Calculated properties

Crystal; Symmetry; Case; experimental value; Theory; Result
ordered Sn0.5Ge0.25Si0.25O2; Cmm2; -; -; LDA; "unit-cell edge length a 6.350 Å; cell parameter along the b axis 6.366 Å; unit-cell parameter c 5.997 Å; ρ_calc 6.386 g/cc; mean nearest-neighbour (NN) spacing 1.861 Å"
PdTh; Pnma; (001) biaxial strain, ε = +1%; PdTh (Pnma): a = 7.249, b = 4.571, c = 5.856 Å (diffraction, on the paper's own axes); r²SCAN; "unit-cell edge length a 7.380 Å; cell parameter along the b axis 4.620 Å; unit-cell parameter c 5.757 Å; ρ_calc 11.45 g/cc; mean nearest-neighbour (NN) spacing 2.975 Å; shortest Th–neighbor distance in the first coordination shell 2.992 Å"